Computed values

formula	symmetry	system	theory	remark	result	observed
AgCuZnGeTe4	I-4	-	r2SCAN	-	static dielectric constant κ 15	-
rock-salt TiC	Fm-3m	-	r2SCAN	-	r2SCAN plasma frequency 3.82 eV; r2SCAN resistivity of a square wire of width 8 nm at 300 K 31.8 μΩ cm; phonon contribution to the resistivity at 77 K (Ziman formula, r2SCAN meta-GGA) 0.40 μΩ cm; Drude momentum relaxation time at T = 300 K calculated with r²SCAN 28.7 fs; phonon-limited (1/ρ)(dρ/dT) at T = 300 K from r2SCAN 0.557 % per K; maximum-to-minimum directional resistivity ratio 1.00	-
K-Sn-Bi compound K2SnBi	Pbcm	(230) slab	r2SCAN	perhaps lowered by a distortion	E_surf 0.3 J/m^2	-
MgHf5N6 (magnesium hafnium nitride)	C2/m	-	r2SCAN	-	net magnetic moment μ 0.0 Bohr magnetons per atom	-
LiCu5I6	P3m1	-	r2SCAN with independent particles and HSE06's gap, at 589 nm	-	Δn at 589 nm (for hν < direct E_g) 0.035; real part of the refractive index at 589 nm (provided the direct gap exceeds the photon energy) 2.32	-
Cu2GeSe2S	Imm2	-	r2SCAN	-	calculated energy gap 0.0 eV	-
Ho3ONSe2	C2/m	-	r2SCAN+rVV10	-	bulk modulus B 86 GPa	-
Al5As3Se3	Pmm2	-	r2SCANh	without LO-TO splitting	maximum zone-center phonon frequency (no LO-TO splitting) 430 cm^-1	-
Zn3MnS4 (zinc manganese sulfide)	I-42m	-	r2SCAN+rVV10, with HSE06's ε∞	-	maximum thickness-mode coupling k_t² for longitudinal bulk acoustic waves 0.4 %; maximum longitudinal piezoelectric voltage coefficient 34.8 mV m/N; maximum energy harvesting figure of merit e31,f²/ε 0.5 GPa; maximum thickness-shear mode (TSM) coupling k² 1.1 %	-
Hf-Co compound Hf2Co	I4/mcm	(211) slab	r2SCAN	-	E_surf 2.1 J/m^2	-
Ge2Te3	C2/c	-	HSEsol	-	calculated energy gap 1.4 eV	-
AgInS2	Pna21	wavelength: 193, thickness: 2000, diameter: 50, bias: 3, gap: HSE06, bands: hse06	AMSET (on HSE06's bands)	-	μ_n (photodiode) 307.5 cm²/Vs; hole mobility in the photodiode 19.8 cm²/Vs	-
CaLaMgTaO6	P21	-	r2SCANh	-	formation energy -3.4 eV per atom	-
BaZn2O3 (barium zinc oxide)	Immm	(010) slab	PBEsol	-	E_surf 0.8 J/m^2	-
Ba9Ca3La4Fe8O30	P1	-	r2SCAN+U	without LO-TO splitting	maximum zone-center phonon frequency (no LO-TO splitting) 718 cm^-1	-
In2Ga3As3S3	Pmm2	(010) slab	r2SCAN	-	E_surf 0.5 J/m^2	-
SbAsSe3	P21/c	-	r2SCANh	-	formation energy -0.2 eV per atom	-
Pb3TiO5	Pmm2	-	an optimally tuned hybrid (PBE-based, with a spin-orbit correction)	-	calculated E_g^dir − E_g (optimally tuned hybrid) 0.57 eV	-
B2 LuMg	Pm-3m	-	r2SCAN	-	shear modulus 31 GPa; Young's modulus (Y) 76 GPa	-
LiTl4F5 (lithium thallium fluoride)	I4/m	-	r2SCAN	-	cell volume per atom 18 Å3/atom	-
Sr-Cu-Sn compound SrCu4Sn2	I4/mcm	-	the Boltzmann equation for a metal (on r2SCAN's electron-phonon coupling, with PBEsol's spin-orbit correction)	-	electron λ_mfp (300 K, r2SCAN, any SOC correction applied) 12.1 nm; phonon contribution to the electrical resistivity at 300 K at the r2SCAN level, with any spin-orbit coupling (SOC) correction included 15.68 μΩ cm; ρ(300 K) for 8 nm × 8 nm wire (r2SCAN, SOC-corrected where applicable) 22.1 μΩ cm; τ_Drude (300 K, r2SCAN, SOC-corrected where applicable) 13.8 fs; maximum-to-minimum directional resistivity ratio 1.29; phonon-limited electrical resistivity at 300 K in the lowest-resistivity direction 13.32 μΩ cm	-
Sc2UO6	P42/mnm	-	HSE06	-	calculated energy gap 3.8 eV	-
LiAg3O4 (lithium silver oxide)	P-43n	(211) slab	r2SCAN	-	E_surf 0.9 J/m^2	-
Sr6MgSn(BO3)6	R-3	(11-20) slab	r2SCAN	-	E_surf 1.0 J/m^2	-
MgScAlO4 (magnesium scandium aluminum oxide)	P2/m	temperature: 300	r2SCAN	-	maximum directional lattice thermal conductivity at 300 K from the Boltzmann transport equation with r2SCAN 17.31 W/m·K; Tr(κ_L)/3 of the isotopically pure material at 300 K (BTE, r2SCAN functional) 13.98 W/m·K; relative weight of four-phonon processes in the scattering of heat-conducting phonons at 300 K (r2SCAN Boltzmann transport) 5.2 %; r2SCAN BTE mean free path Λ_50 at 50% thermal conductivity accumulation at 300 K 47.0 nm; κ_lat along the a axis at 300 K from the phonon Boltzmann equation in r2SCAN 13.61 W/m·K; component of the lattice thermal conductivity tensor along b at 300 K (DFT-r2SCAN, BTE) 17.31 W/m·K	MgScAlO4 (R-3m): thermal conductivity 4.2 W/(m K) (295 K, laser flash)
Ca2Mg2As2O	I4/mmm	-	HSE06	-	calculated minimum vertical gap between the valence and conduction bands 1.79 eV	-
Ag2ZnSiO4	Pc	-	r2SCAN+rVV10	-	bulk modulus B 115 GPa	-
Ca3(BO3)As	P63/mmc	-	r2SCAN	-	bulk modulus B 70 GPa	-
Bi2SeS2	R-3m	-	r2SCAN+rVV10	-	net magnetic moment μ 0.0 Bohr magnetons per atom	-
Sr2Ir2CuSi3 (strontium iridium copper silicide)	Amm2	spin-orbit: if heavy	Eliashberg theory (on r2SCAN's linear response, with PBEsol's spin-orbit correction)	-	isotropic Migdal–Eliashberg critical temperature 0.2 K; superconducting transition temperature from anisotropic Eliashberg theory in r2SCAN, including any correction for spin-orbit coupling 0.2 K; electron-phonon interaction constant λ 0.39; Allen-Dynes logarithmic average frequency ω_ln (r2SCAN, any SOC correction included) 14.4 meV; γ (r2SCAN, with SOC correction if any) 11.03 mJ/(mol K²); clean-limit London penetration depth (r2SCAN, with any spin-orbit correction) 79 nm	-
Zn2SnSiP4	I-4	-	HSE06	-	calculated minimum vertical gap between the valence and conduction bands 2.20 eV; calculated E_g^SOC 2.00 eV; mass per unit volume 3.99 g/cm3; E_compound − E_competing phases 8 meV per atom	-
Mn3GeC	Pm-3m	-	r2SCAN, with independent particles	-	optical constant k of the film at 193 nm 2.14; n_film(193 nm) 1.56	-